DFT results

With HSE06 hybrid DFT, we obtain for BiInSe3 [No. 62] a calculated direct gap Eg^dir of 1.93 eV, a bandgap calculated with spin–orbit coupling (SOC) of 1.30 eV and a calculated Eg^dir (with SOC) of 1.51 eV. In experiments on BiInSe3 (alloy, R-3m), the band gap is 0.85 eV (film, optical). Calculations on Gd2USe5 [No. 62] with r2SCAN shifted to the HSE06 gap yield a static refractive index n(0) of 2.88, an optical permittivity ε_opt of 8.32, an optical constant n at 589 nm of 3.22, a birefringence in the long-wavelength limit of 0.131, a birefringence at a wavelength of 589 nm of 0.300 and a threshold energy for direct absorption of 1 per micrometer of 1.57 eV. Calculations on BaCuBiAs [No. 129] with r2SCAN+rVV10 yield an intraband plasma frequency of 5.50 eV, a root mean square (RMS) electron velocity on the Fermi surface of 8.40 ×10⁵ m/s, an electrical resistivity times electron MFP of 15.7 ×10⁻¹⁶ Ω m², a ħω_p,min of 0.84 eV, a maximum plasma energy ħω_p of 6.71 eV and a product of resistivity and electron mean free path along the most favourable axis of 10.6 ×10⁻¹⁶ Ω m². Calculations on Cr3SeBr7 [P3m1] with r2SCAN+U+rVV10 yield a Cr 3d orbital occupancy per atom of 4.6, an occupied Cr 3d band centre relative to the VBM of -2.19 eV, a Se 4p orbital occupancy per atom of 4.4, an occupied Se 4p band centre relative to the VBM of -1.69 eV, a Br 4p orbital occupancy per atom of 5.3 and an occupied Br 4p band centre relative to the VBM of -2.27 eV. Calculations on Rb3NaTl2Cl6 [No. 12] with r2SCAN+rVV10 yield a me* (DOS) of 0.65 m_0, an effective density of states at the conduction band edge at room temperature of 1.3e+19 cm⁻³, a gap to the next-higher conduction band of 1.21 eV, a hole effective mass of 4.7 m_0, a hole DOS effective mass of 7.0 m_0 and a Nv at room temperature of 4.7e+20 cm⁻³. Calculations on Ba6Ru3O14 [No. 143] with HSE06 hybrid DFT yield a Nv at room temperature of 4.6e+20 cm⁻³. With r2SCAN meta-GGA, we obtain for Au2InAl [No. 166] an intraband plasma frequency of 7.53 eV, a root mean square (RMS) electron velocity on the Fermi surface of 11.2 ×10⁵ m/s, an electrical resistivity times electron MFP of 10.3 ×10⁻¹⁶ Ω m², a ħω_p,min of 7.22 eV, a maximum plasma energy ħω_p of 8.10 eV and a product of resistivity and electron mean free path along the most favourable axis of 8.97 ×10⁻¹⁶ Ω m². With r2SCAN meta-GGA, we obtain for SrPdSn [C2/m] a volume per atom of 27 A^3/atom. With r2SCAN meta-GGA, we obtain for Au6GaAl3 [No. 11] a shortest Au–Al distance of 2.52 angstrom and a shortest Au–Ga distance of 2.57 angstrom. With r2SCAN meta-GGA, we obtain for La2MgPt3Ga4 [No. 115] a compression modulus of 108 GPa. Calculations on KNa2ZrF8 [P2/m] with r2SCAN meta-GGA yield a mh* along a of 11 m_0. With r2SCAN meta-GGA, we obtain for ZrNb6Sn6 [P6/mmm] a volume per atom of 21 A^3/atom.